First-principles data

At the MACE-MPA-0+D3(BJ) (machine-learned potential) level, Zr2TiS3Se3 [P3m1] shows an enthalpy of formation of -1.4 eV/atom.
At the GFN1-xTB (tight binding) level, In4SbAs3 [P3m1] shows a mean atomic volume of 30 Å^3/atom.
At the PW91 level, an ultrathin sheet of gallium selenide shows a VBM depth below vacuum of 5.9 eV.
At the DFT (PBEsol) level, AuInSn [Amm2] (uniaxially strained by -1% along [001]) shows a calculated Eg of 0.0 eV.
At the PBE0@PBE level, Ge3Si3N8 [P-6] shows a calculated Eg of 5.5 eV.
According to DFT (PBE), GeTi2C2Sn [P3m1] has an enthalpy of formation of 0.2 eV/atom.
At the MACE-MPA-0 (machine-learned potential) level, Mn3Co2Ni7 [P2/m] (remark: without LO-TO splitting) shows a top zone-centre optical mode of 264 cm^-1.
According to HSE06 hybrid DFT, Zn5S3Se2 [R3m] (at a pressure of 2 GPa) has a calculated Eg of 2.9 eV.
At the r²SCAN+SOC level, wurtzite InSb [P63mc] shows a GH of 21.90 GPa, an E_VRH of 56.46 GPa, an elastic stiffness constant C11 of 77.18 GPa, an elastic stiffness constant C12 of 33.02 GPa, an elastic stiffness constant C13 of 23.08 GPa and an elastic stiffness constant C33 of 88.61 GPa. Measurements on InSb (F-43m) find a shear modulus of 22.1 GPa (isotropic average of measured elastic constants). Measurements on InSb (zincblende, F-43m) find a Young's modulus of 61.9 GPa (isotropic polycrystal average).
According to DFT (PBE), hcp niobium (remark: without LO-TO splitting) has a top zone-centre optical mode of 238 cm^-1.
At the DFT (PBEsol) level, ZnGeSi2N4 [I-4] (at a pressure of 3 GPa) shows a mean atomic volume of 11 Å^3/atom.
According to WC, HfTi3N2 [Pmn21] (biaxially strained by -2.4% in the (001) plane) has a density of states within about 0.4 eV of the Fermi energy of 0.529 states/eV per atom.
According to rev-vdW-DF2, WMoTe4 [P-6m2] ((0001) biaxial strain, ε∥ = -2.25%, ε⊥ = 0) (remark: without LO-TO splitting) has a top zone-centre optical mode of 286 cm^-1.
According to DFT-LDA, HfSiC2 [P3m1] (ordered, space group P3m1, 12% unlike pairs) (remark: doubtful: it includes the strain energy of another functional's geometry) has an energy measured from that of the P3m1 ordering with an unlike-pair fraction of 25% of -32.03 meV atom⁻¹.
At the PBE+D3(BJ) level, NbWMo2S8 [Imm2] ((010) biaxial strain, ε∥ = +3%, ε⊥ = 0) shows an average nearest-neighbor distance of 2.430 angstrom, a minimum distance from Nb to its nearest neighbors of 2.457 angstrom and a d_max from Nb to its first coordination shell of 2.478 angstrom.
At the DFT (PBE) level, hexagonal Laves phase TiFe2 (+3.6% strain along the [0001] axis, no transverse cell relaxation) (remark: doubtful) shows a calculated Eg of 0.0 eV.
According to DFT-LDA, Th2MnN3 [C2/m] has a magnetic moment per atom of 0.0 μ_B/atom.
At the GFN1-xTB (tight binding) level, β-silicon nitride (uniaxially strained by +1% along [11-20]) shows a strain energy of 0.824 meV atom⁻¹ and a uniaxial stress (tension positive) of 2.340 GPa.
At the PBE+D3 level, lithium indium telluride [R-3m] (remark: doubtful) shows a density of states within about 0.2 eV of the Fermi energy of 0.218 states/eV per atom.
According to PET-OMat-S (machine-learned potential), HfRhGe [P-62m] has a mean atomic volume of 17 Å^3/atom.
According to PET-OMAD-S+D3(BJ) (machine-learned potential), Bi2Sb2Se3STe2 [Cm] has a mean atomic volume of 27 Å^3/atom.
At the DFT (PBEsol) level, TaSbO5 [Pmc21] (remark: without LO-TO splitting) shows a top zone-centre optical mode of 971 cm^-1.
At the r2SCAN meta-GGA level, VMn [Pm-3m] shows a density of states within about 0.2 eV of the Fermi energy of 0.262 states/eV per atom and an average Fermi velocity of 5.748 10⁵ m/s.
According to LAK, Ag2As2S3Te3 [Cm] (at the lattice parameters of Ag2Sb2S3Te3) has a density of states within about 0.2 eV of the Fermi energy of 0.286 states/eV per atom.